Calculated properties

Within DFT-PBEsol, rhombohedral YFeO3 in R-3c, #167 is found to have a volume per atom of 10 Å³ per atom. As measured, YFeO3 (Pnma) has a volume of 11.19 Å³/atom (diffraction).

Within GFN1-xTB (tight binding), fcc Ti is found to have a volume per atom of 18 Å³ per atom. As measured, Ti (P63/mmc) has a volume of 17.66 Å³/atom (diffraction).

Sc2PbS4 in Pnma (+1.2% biaxial strain in the (001) plane) was studied in PET-MAD-S 1.6 (machine-learned potential), where its volume per atom equals 22 Å³ per atom. In the lab, unstrained Sc2PbS4 (Pnma) shows a volume of 21.40 Å³/atom (diffraction).

trigonal In7GaGeSe7 in P3m1, #156 was studied in vdW-DF-C09, where its volume per atom equals 28 Å³ per atom.

Within optB88-vdW, 2H-WTe2 in P63/mmc is found to have a volume per atom of 27 Å³ per atom.

tetragonal Ti3C2F in P-4m2, #115 was studied in PET-OMat-S (machine-learned potential), where its volume per atom equals 12 Å³ per atom.

Within DFT-PBEsol, monoclinic CdMnSe2 in C2/m, #12 is found to have a volume per atom of 21 Å³ per atom.

Within PBE+D3, monoclinic Cd3HgS3Se in Pm, #6 is found to have a volume per atom of 26 Å³ per atom.

Within DFT-PBE, ScInAl2O6 in R3 is found to have a volume per atom of 11 Å³ per atom.

rhombohedral MgAl2NbO6 in R32, #155 was studied in MACE-MPA-0 (machine-learned potential), where its volume per atom equals 10 Å³ per atom.

19H-SiC in P3m1 (-1% biaxial strain in the (10-10) plane) was studied in Vashishta (force field), where its volume per atom equals 10 Å³ per atom. Experimentally, unstrained SiC (P3m1) has a volume of 10.34 Å³/atom (diffraction).

tetragonal CdZn3O2Te2 in P-4m2, #115 was studied in MACE-MPA-0 (machine-learned potential), where its volume per atom equals 21 Å³ per atom.